Computed values

DFT (r2SCAN) run on GaAl5N4P2 (P3m1) finished: formation energy = -0.98 eV/atom
r²SCAN+rVV10 run on ZrMoSe2Te2 (P-6m2) finished: volume = 25.1 Å³/atom
rev-vdW-DF2 run on Li2ZnGeSe4 (I-42m) finished: formation energy = -0.75 eV/atom
optB88-vdW run on Hf2TiSSe5 (Cm) finished: formation energy = -1.43 eV/atom
DFT (PBEsol) run on Be4Se3O (P-43m), -1% uniaxial strain along [110] finished: energy relative to the unstrained cell = 0.769 meV/atom, uniaxial stress, positive in tension = -1.738 GPa
DFT (r2SCAN) run on VCuZn6 (P4/mmm) finished: density of states within about 0.2 eV of the Fermi level = 0.382 states/eV per atom
MACE-MPA-0+D3(BJ) (machine-learned potential) run on Bi4O7 (P-1) finished: volume = 15.6 Å³/atom; vs lab value: volume 15.47 Å³/atom (diffraction)
hybrid DFT (HSE06) run on SrZrN2 (R-3m), biaxial ε∥ = +1.2%, (0001) plane finished: strain normal to the (0001) plane = -0.475 %